Computed values

ordered In0.5Al0.5P0.5As0.5 [R3m], Si replacing In (SiIn), 1 in 7 / DFT (LDA) / lattice constant a 4.005 Å / lattice constant c 19.88 Å / mean distance from the doped site to its 4 nearest neighbours 2.334 Å / change in volume per atom -2.407 %
In2SeS [R3m], Sb substituting for S (site 1 of 2), 1 in 8 / r2SCAN+D3(BJ) / lattice constant a 4.003 Å / lattice constant c 49.24 Å / mean distance from the doped site to its 3 nearest neighbours 2.737 Å / change in volume per atom 1.976 %
Pb8SeS3Te4 [R-3m] / r2SCAN+rVV10 (remark: doubtful: it includes the strain energy of another functional's geometry) / energy of mixing from Pb2SeTe and Pb2STe in the R-3m structure 1.989 meV/atom
EuGe2-type CaSi2, neutral C interstitial (C_i), 27-atom cell / AM05 / density of states within about 0.4 eV of the Fermi level 0.226 states/eV per atom
ordered Hf0.5Ti0.5O2(010) slab [P21212], 10.1 Å film / hybrid DFT (HSE06) / calculated band gap 4.47 eV [experiment: Hf0.5Ti0.5O2 (orthorhombic, Pbcn): optical gap = 3.42 eV (film, annealed, indirect allowed transition, XPS Hf:Ti 0.38:0.62, optical absorption)]
orpiment (As2S3) [P21/c] / r2SCAN+D3(BJ) / lattice constant a 4.281 Å / lattice constant b 9.609 Å / lattice constant c 12.17 Å / density 3.475 g/cm³ / mean distance to the nearest neighbour 2.265 Å / β of the conventional cell 110.1 ° [experiment: a = 4.22, b = 9.57, c = 11.46 Å (monoclinic layered orpiment, powder XRD, on the paper's own axes), density = 3.49 g/cm³ (orpiment, from X-ray cell)]
ordered Zr0.2Ti0.8N(001) slab [Immm], 22.8 Å film / optB88-vdW / density of states within about 0.2 eV of the Fermi level 0.456 states/eV per atom
PbSi3 [R3m], Al substituting for Si (next to 3 Pb and 1 Si), 1 in 21 / DFT-PBEsol / lattice constant a 4.056 Å / lattice constant c 20.51 Å / mean distance from the doped site to its 4 nearest neighbours 2.564 Å / change in volume per atom 0.239 %